compound  space group  measured  method  result
zircon-type YVO4  -  volume 13.28 Å³/atom (diffraction)  r2SCAN+rVV10  volume per atom 13.2 Å3/atom
Ca6N3IBr2  P-3m1  -  r2SCAN  compression modulus 59 GPa
ZnAlPS  Pmn2_1  -  HSE06  calculated VBM–CBM gap 2.93 eV
Ca5VO6  C2/m  -  r2SCAN  largest local moment 2.26 Bohr magnetons; magnetization 0.00 T; energy gain of the FM state over the most stable alternative spin configuration -11 meV per magnetic atom
Pd6Cu7  P63/mmc  -  Meep, on r2SCAN  polarization extinction ratio (PER) of the wire grid at 365 nm 28.1 dB; wire-grid transmittance T at λ = 365 nm 68 %
Er4Si3  I-43d  -  HSE06  ΔH_f -0.82 eV/atom
TlInS2-III  -  -  r2SCAN's bands fitted to HSE06's (with spin-orbit coupling)  E_g used (HSE06+SOC) 0.74 eV
MnRhZn6  P4/mmm  -  r2SCAN  calculated VBM–CBM gap 0.00 eV
Ba2Rh12Sb7  P-6  -  r2SCAN, harmonic  highest phonon frequency calculated with r2SCAN 243 cm⁻¹; lowest cell-doubling phonon frequency (r2SCAN, negative if imaginary) 19 cm⁻¹; high-to-low edge ratio of the lowest-lying vibrational band gap at the r2SCAN level (1 if no gap opens) 1.04; RMS displacement of Sb along one axis at 0 K (r2SCAN) 0.0356 Å; average vibrational frequency of Sb (r2SCAN) 149 cm⁻¹; antimony mean force constant ⟨F⟩ calculated with r2SCAN 189 N/m
cubic BaZrO3  Pm-3m  density 6.26 g/cm³ (pycnometry)  r2SCAN+rVV10  mass density 6.23 g/cm^3; energy above the lowest-energy combination of other phases -54 meV atom⁻¹; E_coh per atom 7.02 eV/atom
CuZn2InSe4  I-42m  -  derived from AMSET without the carriers' screening of phonons (r2SCAN's bands fitted to HSE06's, with spin-orbit coupling), and from the phonons' Boltzmann equation (r2SCAN+rVV10)  peak p-type ZT at 600 K with the lattice thermal conductivity scaled from 300 K 0.218
Sc3TaN4  P6_3/mmc  -  r2SCAN, with independent particles  film extinction coefficient at 365 nm 1.69; n_film(365 nm) 2.67